Computed values

At the r2SCAN level, the lithium tantalum nitride LiTaN$_{2}$ (space group R$\bar{3}$m, no. 166) shows a mass density of 8.61 g/cm3 and a cohesion energy of 6.01 eV per atom. At the r2SCAN level, the manganese carbide Mn$_{5}$C$_{2}$ (space group C2/c, no. 15) shows a magnetic moment per atom of 0.18 Bohr magnetons per atom. At the r2SCAN level, the manganese germanide Mn$_{3}$Ge$_{5}$ (space group P$\bar{4}$n2, no. 118) shows a magnetic moment per atom of 0.01 Bohr magnetons per atom. At the HSE06 level, Mg3BiN (space group P63/mmc) shows a calculated E$_{gap}$ of 1.17 eV. According to r2SCAN, LiLa$_{5}$Si$_{4}$ON$_{10}$ (space group P1, no. 1) has an E$_{f}$ of -1.71 eV per atom. At the r2SCAN+rVV10 level, CrSn$_{2}$O$_{4}$(PO$_{4}$)$_{2}$ (space group P2$_{1}$/c, no. 14) shows a cell volume per atom of 13.1 Å3/atom. At the r2SCAN+rVV10 level, Pd$_{2}$SbTe$_{3}$ (space group Cm, no. 8) shows a mass density of 8.15 g/cm3, a cohesion energy of 3.51 eV per atom and a Fermi-level density of states of 0.344 per eV per atom. According to HSE06, B$_{5}$O$_{6}$Cl$_{3}$ (space group R$\bar{3}$c, no. 167) has a calculated smallest valence-to-conduction band separation at the same k-point of 6.29 eV, a mass density of 1.72 g/cm3 and a decomposition energy (negative if stable) of 25 meV/atom. According to r2SCAN+rVV10, PbCr$_{2}$Sn$_{3}$O$_{8}$(PO$_{4}$)$_{4}$ (space group P1, no. 1) has a mass density of 4.05 g/cm3, a decomposition energy (negative if stable) of 49 meV/atom and a cohesion energy of 5.04 eV per atom. According to r2SCAN, the cesium gadolinium osmium silicide CsGdOs$_{4}$Si$_{4}$ (space group P4/mmm, no. 123) has a mass density of 9.26 g/cm3, a decomposition energy (negative if stable) of 132 meV/atom, a cohesion energy of 5.98 eV per atom and a Fermi-level density of states of 0.59 per eV per atom. According to HSE06+D3, intermetallic YMgNiBi$_{2}$ (space group R3m, no. 160) has a magnetic moment per atom of 0.00 Bohr magnetons per atom. At the r2SCAN level, the (001) surface of strontium calcium tin telluride SrCa$_{2}$SnTe$_{4}$ (space group Cm, no. 8) shows a surface energy per unit area of 0.29 J m⁻². According to r2SCAN+rVV10, thallium indium selenide (TlInSe$_{2}$) (space group I$\bar{4}$2d, no. 122) has a cell volume per atom of 30.5 Å3/atom. As measured, TlInSe2 (I4/mcm) has a volume of 27.77 Å³/atom (diffraction). At the r2SCAN level, the (001) surface of intermetallic TaAgAl (space group P2/m, no. 10) shows an E$_{vac}$ − E$_{F}$ of 4.33 eV. At the r2SCAN level, Li18CaMg2Hf6Zr6N24 (space group C2/m) shows a compression modulus of 152 GPa. At the r2SCAN level, the (121) surface of scandium zirconium molybdenum nitride Sc$_{2}$ZrMoN$_{4}$ (space group P$\bar{1}$, no. 2) shows a surface energy per unit area of 1.44 J m⁻². According to mBJ, Cd5(SH)S4Cl (space group Pmn21) has a calculated E$_{g}$^dir − E$_{g}$ (mBJ) of 0.00 eV. At the HSE06 level, trigonal hafnium molybdate (space group P$\bar{3}$m1, no. 164) shows an E$_{f}$ of -2.41 eV per atom. According to PBEsol, the tantalum telluride Ta$_{2}$Te (space group P4/nmm, no. 129) has an E$_{f}$ of -0.23 eV per atom. According to the study of doping limits (r2SCAN, against HSE06's band edges), Cu2SiSe3 (space group Imm2) has a p-type Fermi level limit above E$_{v}$ of -0.78 eV and an n-type pinning energy below the CBM of 0.00 eV. At the HSE06 level, TlDy4In3Se8 (space group P-6m2) (remark: 4f levels left out) shows a calculated E$_{gap}$ of 1.17 eV. According to HSE06, ordered Rb$_{0.5}$Na$_{0.5}$DyO$_{2}$ (space group P6$_{3}$mc, no. 186) (remark: 4f levels left out) has a calculated smallest valence-to-conduction band separation at the same k-point of 5.27 eV and a calculated band gap including spin-orbit coupling of 5.23 eV. According to r2SCAN, harmonic, Ti$_{15}$TeO$_{32}$ (space group Fmm2, no. 42) has a min. optical phonon freq. at Γ (DFT-r2SCAN, neg. if imag.) of -43 1/cm, a r2SCAN wavenumber of the highest optical mode at Γ excluding the non-analytical term of 809 1/cm, a r2SCAN frequency of the softest cell-doubling mode (imaginary shown as negative) of -67 1/cm, a largest imaginary phonon frequency (r2SCAN, given as negative, 0 if none) of -67 1/cm and a max. phonon freq. (r2SCAN) of 829 1/cm. According to r2SCAN+rVV10, AgInHfS4 (space group P2/m) has an E$_{f}$ of -1.05 eV per atom. At the r2SCAN level, the nickel copper oxide Ni$_{6}$Cu$_{12}$O (space group P2$_{1}$/m, no. 11) shows a mass density of 8.84 g/cm3, a decomposition energy (negative if stable) of 103 meV/atom, a cohesion energy of 4.10 eV per atom and a Fermi-level density of states of 0.46 per eV per atom. According to a fit to the RPA's screening (on r2SCAN's bands), Cu$_{4}$PSe$_{4}$I (space group I$\bar{4}$, no. 82) has an inverse screening length of 1.23 Å⁻¹. At the r2SCAN+U level, the lithium iron aluminum oxide Li$_{3}$FeAl$_{2}$O$_{6}$ (space group I$\bar{4}$2d, no. 122) shows a mass density of 3.01 g/cm3 and a decomposition energy (negative if stable) of 48 meV/atom. At the HSE06 level, spinel CdGa2O4 (space group Fd-3m) shows a magnetic moment per atom of 0.00 Bohr magnetons per atom. According to r2SCAN, the (001) surface of magnesium titanium hydride Mg$_{3}$Ti$_{2}$H (space group Cmcm, no. 63) has a surface energy per unit area of 0.73 J m⁻². According to r2SCAN, the iron nickel rhodium arsenide Fe$_{2}$NiRhAs$_{8}$ (space group P$\bar{1}$, no. 2) has a mass density of 7.50 g/cm3, a decomposition energy (negative if stable) of 15 meV/atom, a cohesion energy of 3.81 eV per atom and a Fermi-level density of states of 0.14 per eV per atom. According to r2SCAN, barium hexatitanate (BaTi$_{6}$O$_{13}$) (space group P$\bar{1}$, no. 2) has a compression modulus of 137 GPa. According to r2SCAN, the thorium hafnium zirconium nitride ThHfZrN$_{4}$ (space group Cmc2$_{1}$, no. 36) has an E$_{f}$ of -1.87 eV per atom.